First-principles data

Q: What does r2SCAN give for CoZnGe (No. 44)?
A: The E_f is 0.0 eV/atom.

Q: What does an optimally tuned hybrid (PBE-based, with a spin-orbit correction) give for HgZn2Cl6 (No. 12)?
A: The calculated smallest vertical gap minus fundamental gap at the optimally tuned hybrid level is 0.14 eV.

Q: What does PBEsol give for Ti2Ni5Pt (No. 63)?
A: The E_f is -0.6 eV/atom.

Task: estimate the r2SCAN result for U2ZrB2N3 (No. 65).
Answer: E_f -1.4 eV/atom

Q: What does r2SCAN+D4 give for Y4CI5 (No. 12)?
A: The E_f is -1.3 eV/atom.

Q: What does PBE give for B2 TmAu?
A: The mass density is 13.56 g/cm³, the signed distance to the hull of all other phases (positive above) is 16 meV per atom and the DOS at the Fermi level is 0.48 per eV per atom.

Task: estimate the r2SCAN+U+rVV10 result for Sr2Fe2O5 (Ima2).
Answer: volume 13 Å³ per atom
In experiments on it, the volume is 13.57 Å³/atom (diffraction).

Task: estimate the r2SCAN result for Cs2RbLiSn4 (No. 63).
Answer: volume 46 Å³ per atom

Q: What does r2SCAN give for orthorhombic dicobalt phosphide?
A: The volume is 11 Å³ per atom.
Experiment gives it a volume of 10.92 Å³/atom (diffraction).

Task: estimate the HSE06 result for BeMnSe2 (No. 122).
Answer: calculated smallest valence-to-conduction band separation at the same k-point 3.49 eV

Q: What does r2SCAN give for Ba3Au2H8 (No. 139) (element: H)?
A: The binding energy averaged over all H atoms in the crystal is 0.32 eV/atom, the volume expansion on H insertion, relative to the empty host is 2.4 %, the energy of the fully H-extracted structure relative to competing phases is 22 meV per atom, the avg. E_bind(H) is 0.32 eV and the energy relative to competing phases after complete removal of hydrogen is 22 meV per atom.

Task: estimate the r2SCAN+U result for Zn3NiO4 (No. 8).
Answer: E_f -1.5 eV/atom

Task: estimate the r2SCAN result for molybdenum trifluoride (No. 221) (bands: r2scan).
Answer: frontier d-electron bandwidth W 1.88 eV, magnitude of the largest tight-binding hopping matrix element of the frontier d bands 0.229 eV and spread of the on-site energies of the frontier d orbitals 0.00 eV

Task: estimate the a learned potential, harmonic, on a structure that the potential relaxed and DFT didn't result for CsHgInF6 (No. 47).
Answer: minimum optical mode frequency at Γ from a machine-learning force field (MLFF, imaginary modes negative) 32 cm^-1, ML-potential frequency of the top Gamma-point phonon excluding the LO shift 527 cm^-1, phonon ω_min over cell-doubling q (ML potential, < 0 if imaginary) -36 cm^-1, imaginary soft-mode frequency from an ML potential (most negative value, 0 if none) -36 cm^-1 and highest phonon frequency from a machine-learned interatomic potential 571 cm^-1

Q: What does HSE06 give for BeGeN2 (No. 33)?
A: The calculated smallest valence-to-conduction band separation at the same k-point is 5.10 eV, the mass density is 4.99 g/cm³ and the signed distance to the hull of all other phases (positive above) is -150 meV per atom.
As measured, BeGeN2 (Pmc21) has a band gap of 4.9 eV (powder, diffuse reflectance).

Task: estimate the r2SCAN result for YbMgGa (No. 189).
Answer: modulus of rigidity 25 GPa and Young modulus 65 GPa